rutile-type VF2 (temperature: 300) was studied in r²SCAN+U, where its four-phonon contribution to the total scattering rate of heat-carrying phonons at 300 K (BTE, r2SCAN+U) equals 13.0 % and its Λ50 (r2SCAN+U phonon BTE, 300 K) equals 22.3 nm. Ni11GaGe4Si2O24 (space group P-3m1) (double counting: following, bands: r2scan, kelvin: 600, wavelength: 5000) was studied in r²SCAN+DMFT at 600 K with no U on the anions, paramagnetic, from the conductivity under 0.5 eV, where its DMFT plasma frequency from the optical conductivity below 0.5 eV equals 1.80 eV. Within r²SCAN+rVV10, ThTc3C(3 1 0) (space group Pm-3m) is found to have an E_surf of 2.5 J/m2. Within r2SCAN, Si3F10 (space group P-1) is found to have a theoretical Kane energy at the minimum direct band gap of 3.74 eV. Within r²SCAN+rVV10, O1-NiO2 (space group P-3m1) is found to have a volume of 10 Å³/atom. Fe3Co2NiSi2 (space group R3m) was studied in r2SCAN, where its maximum local moment m_max equals 3.05 μB, its saturation magnetisation μ_0M_s equals 1.52 T, its spin polarization ratio at the Fermi energy (absolute value) equals 46 % and its FM stabilisation energy against the most favourable competing order equals 25 meV per magnetic atom. Within Boltzmann transport at a constant relaxation time (r²SCAN's bands fitted to HSE06's, with spin-orbit coupling), hexagonal WSi2 (space group P6_222) is found to have a Nv*K* for holes (p = 10²⁰ cm⁻³, T = 600 K) of 3.1. Within r2SCAN, Cu5NiGa2S8 (space group P-42m) is found to have a compression modulus of 86 GPa. Ca3GeCl3 (space group Pm-3m) was studied in PBEsol, where its volume equals 27 Å³/atom. VBe2C2 (space group P6_3/mmc) was studied in r2SCAN (remark: the magnetic order is undecided), where its maximum local moment m_max equals 0.61 μB, its saturation magnetisation μ_0M_s equals 0.24 T, its spin polarization ratio at the Fermi energy (absolute value) equals 48 % and its FM stabilisation energy against the most favourable competing order equals 7.7 meV per magnetic atom. LaIr4Ge3P9 (space group R3) (temperature: 300) was studied in r2SCAN, where its largest principal value of the r2SCAN BTE lattice thermal conductivity tensor at 300 K equals 18.55 W/m·K, its direction-averaged phonon thermal conductivity of the isotopically pure crystal at 300 K from the Boltzmann transport equation with r2SCAN equals 17.63 W/m·K, its Γ_4ph/Γ_total of heat-carrying phonons at 300 K (r2SCAN, BTE) equals 3.9 %, its cutoff MFP giving half of the total lattice thermal conductivity at 300 K by the BTE with the r2SCAN meta-GGA equals 200.8 nm, its κ_lat along the a axis at 300 K from the phonon Boltzmann equation in r2SCAN equals 16.83 W/m·K and its BTE-calculated b-direction phonon thermal conductivity κph at 300 K in r2SCAN equals 16.83 W/m·K. Within Meep, on r²SCAN with the gap of HSE06, Pb3CrO6 (space group P-1) is found to have a wire grid polariser extinction ratio (ER) at 193 nm of 40.6 dB and a WGP transmittance T at λ = 193 nm of 26 %. Within HSE06, TeS2O8 (space group C2) is found to have a theoretical band gap of 5.0 eV. Within r2SCAN, Hf2Ti3GeO12 (space group Pc) is found to have a κ_lat along the a axis at 300 K from the phonon Boltzmann equation in r2SCAN of 2.16 W/m·K, a BTE-calculated b-direction phonon thermal conductivity κph at 300 K in r2SCAN of 3.42 W/m·K, a r2SCAN BTE lattice thermal conductivity along c at 300 K of 2.35 W/m·K, a cutoff MFP giving half of the total lattice thermal conductivity at 300 K by the BTE with the r2SCAN meta-GGA of 12.7 nm, a direction-averaged phonon thermal conductivity of the isotopically pure crystal at 300 K from the Boltzmann transport equation with r2SCAN of 2.65 W/m·K and a Γ_4ph/Γ_total of heat-carrying phonons at 300 K (r2SCAN, BTE) of 7.0 %. Within r2SCAN, MgCoIrS4 (space group Imma) is found to have a G of 46 GPa and an E of 121 GPa. Zr3SnO (space group Cmcm) was studied in the Boltzmann equation for a metal (r²SCAN, scaled by Ziman's formula, with PBEsol's spin-orbit correction), where its phonon-limited resistivity at 77 K from the Ziman formula (r2SCAN, including any spin-orbit correction) equals 11.33 micro-ohm cm. Nd2Ge2O7 (space group Fd-3m) was studied in HSE06 (remark: 4f levels left out), where its theoretical direct band gap equals 4.53 eV and its theoretical Eg^SOC equals 4.32 eV. Within r2SCAN, SrW4C4(1 0 0) (space group I4/m) is found to have a work function of 2.9 eV. Within r2SCAN, KSrBi (space group Pnma) is found to have a direction-averaged CLTE at 300 K (full QHA with r2SCAN) of 23.0 ppm/°C, a degree of cancellation of the positive thermal expansivity contribution by negative-γ phonon modes at T = 300 K (r2SCAN meta-GGA) of 2 % and an adiabatic compression heating coefficient at 300 K calculated with the r²SCAN functional of 19.4 K/GPa. Within r²SCAN+rVV10, K4Ba3Bi7O21 (space group R3) is found to have a heat of formation of -1.7 eV per atom. Within r²SCAN+U, Sr2WO5 (space group Pna21) is found to have a volume of 14 Å³/atom. Within r2SCAN, Ir2Si (space group Fm-3m) is found to have a G of 72 GPa and an E of 199 GPa. Tl4SrPbTi2S8(1 1 0) (space group P2) was studied in r²SCAN+rVV10, where its E_surf equals 0.3 J/m2. Experiment gives Ba2MgWO6 (Fm-3m) a volume of 13.35 Å³/atom (diffraction). double perovskite Ba2MgWO6 (space group Fm-3m) was studied in r²SCANh, where its volume equals 13 Å³/atom. NaLi2ErO3 (space group P21/c) was studied in HSE06 (remark: 4f levels left out), where its theoretical direct band gap equals 6.31 eV. Ba3BN3 (space group P63/m) was studied in r2SCAN, where its total magnetic moment per atom equals 0.0 μB per atom. Within HSE06, MgZnSn3O8 (space group P6_3mc) (temperature: 300) is found to have a largest principal value of the lattice thermal conductivity tensor at 300 K (HSE06, phonon BTE) of 13.01 W/m·K, a direction-averaged LTC in the isotopically pure limit at 300 K (phonon BTE at the HSE06 level) of 11.24 W/m·K, a four-phonon scattering fraction for heat-carrying phonons at 300 K (BTE, HSE06) of 3.8 %, a HSE06 BTE mean free path Λ50 at 50% thermal conductivity accumulation at 300 K of 99.4 nm, an a-axis lattice thermal conductivity at 300 K (BTE, HSE06) of 13.01 W/m·K and a lattice thermal conductivity along the b axis at 300 K from the Boltzmann transport equation with HSE06 of 13.01 W/m·K. Within r²SCAN+rVV10, RhPS (space group P213) is found to have a G of 118 GPa and an E of 290 GPa. Hg4ZnAs2Cl4 (space group I-4) was studied in r²SCAN+rVV10, where its theoretical band gap equals 2.2 eV. ThOBr(0 0 1) (space group P4/nmm) was studied in r²SCAN+rVV10, where its work function equals 2.5 eV. Within Meep, on r²SCAN+rVV10 with the gap of HSE06, half-Heusler LiCdSb is found to have a wire-grid polarizer extinction ratio at 365 nm of 37.2 dB and a transmission of the wire grid at 365 nm of 60 %. In experiments on GeS (Pnma), the electronic permittivity is 14.8 (along c). GeS (space group Cmcm) was studied in r²SCAN+D4 with independent particles and HSE06's gap, where its difference in optical absorption threshold between polarizations equals 1.97 eV, its photovoltaic efficiency limit for an absorber thickness of 500 nm equals 18.4 % and its high-frequency dielectric constant ε∞ in the independent-particle approximation equals 10.63.